Simulation summary

Experiment gives unstrained InP (F-43m) a band gap of 1.35 eV (300 K). According to WC, zinc-blende indium(III) phosphide (+2% (001) biaxial strain, out-of-plane dimension fixed) (remark: doubtful: the gap is so narrow that the bands may be crossed or inverted) has a calculated minimum direct energy gap of 0.026 eV.
At the mBJ level, Mg2Pb (Fm-3m) shows a calculated minimum direct energy gap of 0.594 eV.
According to PBE, BaFe<sub>4</sub>Sn<sub>2</sub> (I4/mcm, No. 140) has a magnetization M of 1.35 μB per atom.
At the vdW-DF2 level, beta-tin(IV) nitride (initial space group P63/m) (remark: doubtful: it includes the strain energy of another functional's geometry) shows a ΔE<sub>f</sub> of 0.45 eV/atom.
Measurements on Ti (P63/mmc) find a volume of 17.64 Å³/atom (diffraction). At the PBE level, face-centered cubic titanium shows an average volume per atom of 17.5 Å³/atom.
According to PBEsol, RuPtAgAl (F-43m) (remark: without LO-TO splitting) has a maximum zone-center phonon frequency (no LO-TO splitting) of 255 cm⁻¹.
According to PBE, SnSi<sub>2</sub> (Imm2, No. 44) has a lattice constant a of 4.138 Å, a lattice parameter b of 12.42 Å, a c lattice constant of 5.874 Å, a mass per unit volume of 3.849 g/cm^3, a mean nearest-neighbour distance of 2.455 Å and a minimum first-shell coordination distance d<sub>min</sub> of Sn of 2.598 Å.
At the PBE+SOC level, GaGe (P6<sub>3</sub>/mmc, No. 194) (in the SnGe lattice) shows a D(E) averaged from about 0.2 eV below to about 0.2 eV above E<sub>F</sub> of 0.612 states/eV per atom and an average Fermi velocity of 9.036 10⁵ m/s.
According to PBEsol, an isolated sheet of Mo<sub>2</sub>S<sub>3</sub>Te (ε<sub>biax</sub> = -3% in plane) (remark: doubtful) has an effective mass of electrons of 0.81 m_e.
According to r²SCAN, SnGeTe<sub>2</sub> (C2/m, No. 12) (+1.5% isotropic strain within the (100) plane) has a maximum first-shell Sn–neighbour separation r<sub>max</sub> of 3.335 Å and a perpendicular strain ε<sub>⊥</sub> along the (100) normal of -1.187 %.
At the r²SCAN level, Y<sub>4</sub>AsO<sub>4</sub>Cl (P2/m, No. 10) (uniaxial strain ∥ [010]: -0.5%) shows an average volume per atom of 17.2 Å³/atom.
At the PBEsol level, Mg<sub>5</sub>ZnSe<sub>6</sub> (C2/m, No. 12) shows a mass per unit volume of 4.589 g/cm^3, a mean nearest-neighbour distance of 2.695 Å, a lattice constant a of 19.91 Å, a lattice parameter b of 3.833 Å, a c lattice constant of 6.643 Å and a β angle of the conventional unit cell of 109.4 degrees.